Computed values

Calculations on the (10-10) facet of NiAs-type MgTe (18.1 Å film) with hybrid DFT (HSE06) yield a calculated smallest direct gap of 2.081 eV. Experimentally, bulk MgTe (F-43m) has a band gap of 3.6 eV. With hybrid DFT (HSE06), we obtain for a freestanding sheet of BiSc3Se2Te4 (remark: doubtful) an ionization energy of 6.2 eV. With DFT (PBE), we obtain for a neutral Sr vacancy in cubic Laves phase SrPd2 (Fd-3m) (24-atom cell) a mean outward shift of the defect site's first shell of neighbours of -0.066 Å and a largest shift of a host atom of 0.487 Å. Calculations on orthorhombic ordered Sr1.5Ca1.5AuZn0.5Hg0.5 (Amm2) with PBE+D3 (remark: doubtful: it includes the strain energy of another functional's geometry) yield a formation energy of -0.5 eV per atom. Calculations on orthorhombic ordered TaW0.5Mo0.5 (Immm) with DFT (PBEsol) yield a transverse speed of sound in a polycrystal of 2.296 km/s and an elastic Debye temperature of 302.3 K. Calculations on trigonal Cd2ZnS2Se (P3m1) with DFT (PBE) yield a volume of 25 Å³ per atom. Calculations on neutral interstitial O in orthorhombic MgSiP2O8 (Amm2) (24-atom cell, from the pure elements) with WC (remark: doubtful: it includes the strain energy of another functional's geometry) yield a formation energy of 3.0 eV. Calculations on a neutral Al vacancy in trigonal AlBN2 (P3m1) (under -1% of biaxial strain in the (0001) plane, 36-atom cell) with DFT (PBEsol) (remark: doubtful) yield a largest spin moment on one atom of 0.475 μB. With PET-OMat-S (machine-learned potential), we obtain for a neutral Si vacancy in fluorite-type CoSi2 (Fm-3m) (24-atom cell, Co-rich) a formation energy of 1.4 eV. With r2SCAN+D3(BJ), we obtain for the (100) facet of tetragonal Cd2ZnSSe2 (I-4m2) (8.4 Å film) an ionization energy of 6.0 eV. With DFT (r2SCAN), we obtain for the (11-20) facet of rhombohedral ordered HgS0.5Te0.5 (R3m) (6.6 Å film) an electron affinity of 4.4 eV. Calculations on monoclinic BiSb3STeSe4 (Cm) with r2SCAN+D3(BJ) yield a calculated band gap of 0.5 eV. With DFT (PBEsol), we obtain for the (110) facet of zinc-blende HgSe (F-43m) (15.5 Å film) an electron affinity of 5.2 eV. With DFT (LDA), we obtain for the (010) surface of InGaAl2N4 (Cm) (4.9 Å film) an ionization energy of 5.5 eV. Calculations on Pb substituting for Al (site 1 of 4) in Al4SeS3 (P3m1) (1 in 16) with PBE+D3(BJ) yield a lattice constant a of 3.613 Å, a lattice constant c of 15.62 Å, a mean distance from the doped site to its 4 nearest neighbours of 2.923 Å and a change in volume per atom of -0.882 %. With DFT (PBE), we obtain for the (110) facet of cubic AlN (Fm-3m) (5.7 Å film) a surface energy of 3.2 J/m². Calculations on P substituting for Cl (site 2 of 5) in Sc7Cl10 (C2/m) (1 in 20) with DFT (r2SCAN) yield a density of states within about 0.4 eV of the Fermi level of 0.503 states/eV per atom. With WC, we obtain for Bi replacing W in a sheet of WTe2 (under -0.75% of biaxial strain in its plane, 14.3% Bi) a calculated gap between filled and empty levels of 0.000 eV. Calculations on MnFe2 (P-3m1) with MEAM (force field) (remark: without LO-TO splitting) yield a highest zone-center phonon of 256 cm⁻¹. With DFT (PBEsol), we obtain for a neutral N vacancy (next to 6 Nb) in hexagonal HfNb3N4 (P-6m2) (32-atom cell) a density of states within about 0.4 eV of the Fermi level of 0.351 states/eV per atom. Calculations on Na replacing Ca in hexagonal CaHgGeSb2 (P-6m2) (1 in 6) with DFT (r2SCAN) yield a lattice constant a of 4.540 Å, a lattice constant c of 17.23 Å, a mean distance from the doped site to its 12 nearest neighbours of 3.634 Å and a change in volume per atom of 0.103 %. Calculations on cubic ordered In0.75Ga0.25Sb (P-43m) with PBEsol+D3(BJ)+SOC (remark: doubtful: it includes the strain energy of another functional's geometry) yield a formation energy of 0.0 eV per atom. Calculations on a freestanding sheet of monoclinic ordered Sn0.5Ge0.5Sb2Te4 (C2/m) (2 layers) with HSE06@PBE yield a calculated band gap of 0.6 eV. With MACE-MPA-0 (machine-learned potential), we obtain for L12 MnPt3 (Pm-3m) a formation energy of -0.4 eV per atom. Calculations on CdHg4S5 (Imm2) with DFT (LDA) yield a calculated band gap of 0.0 eV. Calculations on the (110) surface of TiCo2Al (P4/mmm) (6.2 Å film) with DFT (PBEsol) yield a mean distance to the nearest neighbour of 2.426 Å, a distance between the film's outermost nuclei of 4.294 Å and a shortest distance between two atoms of 2.348 Å. Calculations on the (110) surface of TiTaRuCo (P4mm) (6.5 Å film) with DFT (PBE) yield a density of states within about 0.2 eV of the Fermi level of 0.796 states/eV per atom, a spin polarisation near the Fermi level of 19.21 % and a largest spin moment on one atom of 1.092 μB. With DFT (LDA), we obtain for CaCd3F8 (Pm-3m) a calculated band gap of 3.6 eV. With DFT (PBE), we obtain for A15 Nb3Au a lattice constant a of 5.231 Å. In the lab, it shows a = 5.21 Å (A15). With DFT (r2SCAN), we obtain for the (010) facet of monoclinic Ti3CrCN3 (Cm) (4.5 Å film) a magnetic moment of 0.2 μB per atom. With PW91, we obtain for a neutral N vacancy in willemite-II Si3N4 (I-43d) (28-atom cell) a net spin moment of the cell of 1 μB and a largest spin moment on one atom of 0.101 μB. Calculations on a freestanding sheet of rhombohedral MnBi2Se2Te2 (R-3m) (1 layer) with PBE+D3(BJ) yield a largest spin moment on one atom of 4.272 μB.